trigonal BaMgPd2Cd2 [P-3m1, #164], on the lattice of BaMgPd2Zn2 by r2SCAN-L → theoretical E_gap 0.00 eV
C40 VSi2 [P6222, #180] by SevenNet-l3i5 (machine-learned potential) → formation energy from the elements -0.50 eV per atom; vs experiment: formation enthalpy -112 kJ/mol (give or take 0.021, by high-temperature calorimetry)
tetragonal Be4CdTe5 [I-4m2, #119], +1.6% uniaxial strain along [001] by GFN1-xTB (tight binding) → strain energy 1.582 meV/atom, σ_uniaxial (tensile > 0) 1.352 GPa
orthorhombic CdMg3S3Se [Pmm2, #25] by SevenNet-l3i5+D3(BJ) (machine-learned potential) → VRH shear modulus G 15.09 GPa, polycrystalline Young's modulus (Hill) 41.53 GPa, ν (Hill average) 0.376, longitudinal sound speed in the polycrystalline material 4.915 km/s, polycrystalline shear wave velocity 2.192 km/s, θ_D from elastic constants 255.9 K
AlB7N8 [P3m1], +0.5% biaxial strain in the (0001) plane by PET-OMat-S (machine-learned potential) → direction-averaged lattice contribution to the thermal conductivity at room temperature 212.9 W/(m·K), κ_L (⊥ c, 300 K) 275.8 W/(m·K), lattice thermal conductivity in the c direction at room temperature 87.13 W/(m·K), lattice thermal conductivity (κ_xx + κ_yy + κ_zz)/3 at room temperature with one isotope per element 277.9 W/(m·K)
Hf2GaC [R-3m], on the lattice of Ti2GaC by DFT (r2SCAN) → DOS near E_F (about ±0.2 eV) 0.288 states/eV per atom, avg. Fermi velocity v_F 6.254 10⁵ m/s, orientationally averaged unscreened plasma frequency 5.055 eV, in-plane Drude plasma frequency 5.575 eV, c-axis Drude plasma frequency 3.807 eV, product of resistivity and electron mean free path, averaged over directions 13.43 10⁻¹⁶ Ω m²
monoclinic Rb4RuO4 [C2/m, #12], +1.12% shear strain between [100] and [010] by DFT (r2SCAN) → magnetic moment 0.22 Bohr magnetons per atom
CoCuGa2 [I-4m2] by hybrid DFT (HSE06) → DOS near E_F (about ±0.2 eV) 0.223 states/eV per atom, avg. Fermi velocity v_F 7.212 10⁵ m/s
tetragonal ZrWCoSi2 [I-4m2, #119], +3% biaxial strain in the (110) plane by hybrid DFT (HSE06) (remark: without LO-TO splitting) → highest Γ-point phonon frequency 457 cm⁻¹
orthorhombic Na3Li3TePo2 [Imm2, #44], +1.5% uniaxial strain along [001] by DFT (PBEsol) (remark: without LO-TO splitting) → highest Γ-point phonon frequency 254 cm⁻¹
tetragonal Mg2SnGeP4 [I-4, #82] by SCAN+rVV10 (remark: doubtful) → electron effective mass m* 0.42 m0
cubic PtGeTe [P213, #198] by DFT (PBEsol) → cell volume per atom 20.4 Å^3/atom
tetragonal FePd3 [P4/mmm, #123] by MACE-MPA-0 (machine-learned potential) → maximum zone-centre vibrational frequency of the computational cell 206.7 cm⁻¹
Cd2OS [Cm] by DFT (PBEsol) → lowest Γ-point phonon frequency excluding acoustic modes (imaginary reported as negative) 35.99 cm⁻¹
CoPbF6 [R-3] by DFT (PBEsol) (remark: without LO-TO splitting) → highest Γ-point phonon frequency 430 cm⁻¹
cubic Cs2TiTeO6 [Fm-3m, #225] by DFT (r2SCAN) → strong-absorption onset (α = 10 μm⁻¹) 2.347 eV, spectral reflectance at 589 nm 25.58 %, k (589 nm) 0.212
monoclinic Sc2InAlN4 [C2/m, #12], -2.4% uniaxial strain along [100], other dimensions held by optB88-vdW → theoretical E_gap 1.54 eV
hexagonal ScCo3B2 [P6/mmm, #191] by DFT (LDA) → DOS near E_F (about ±0.4 eV) 0.610 states/eV per atom
tetragonal Ba6AlGaO10 [I-42m, #121] by HISS → theoretical E_gap 0.00 eV
cubic Nb6IrPt [Pm-3, #200] by DFT (r2SCAN) → DOS near E_F (about ±0.4 eV) 0.848 states/eV per atom, maximum zone-centre vibrational frequency of the computational cell 277.4 cm⁻¹, excess enthalpy over a mechanical mixture of Pm-3n Nb3Pt and Pm-3n Nb3Ir -2.026 meV/atom
monoclinic CuAlSeS [Cm, #8] by DFT (PBEsol) → formation energy from the elements -0.59 eV per atom
D022 Pd3In, +2.25% uniaxial strain along [110], other dimensions held by hybrid DFT (HSE06) → lowest Γ-point phonon frequency excluding acoustic modes (imaginary reported as negative) 125.6 cm⁻¹
Ca2SbN3 [C2/c] by DFT (r2SCAN) → maximum zone-centre vibrational frequency of the computational cell 661.3 cm⁻¹
SnGeSi4 [P3m1], +0.8% uniaxial strain along [0001] by SCAN → DOS near E_F (about ±0.4 eV) 0.076 states/eV per atom
tetragonal LaPtBi2 [P4/nmm, #129] by DFT (PBEsol) → DOS near E_F (about ±0.2 eV) 0.673 states/eV per atom
rhombohedral KBiSTe [R3m, #160] by DFT (PBEsol) → cell volume per atom 31.0 Å^3/atom
tetragonal Ta3Ga [P4/mmm, #123] by hybrid DFT (HSE06) → cell volume per atom 17.1 Å^3/atom
tetragonal Co4Al3Si [P4/mmm, #123] by DFT (r2SCAN) (remark: without LO-TO splitting) → highest Γ-point phonon frequency 421 cm⁻¹
Sc3Pd2Ni [P4/mmm] by DFT (r2SCAN) → DOS near E_F (about ±0.2 eV) 0.577 states/eV per atom
TiRhAu [C2/c] by r2SCAN+SOC → cell volume per atom 15.5 Å^3/atom
tetragonal YZnBC [P4/nmm, #129] by DFT (PBEsol) → room-temperature resistivity 22.7 μΩ cm
tetragonal Ni8Ga [I4/mmm, #139] by DFT (PBEsol) → incompressibility 221 GPa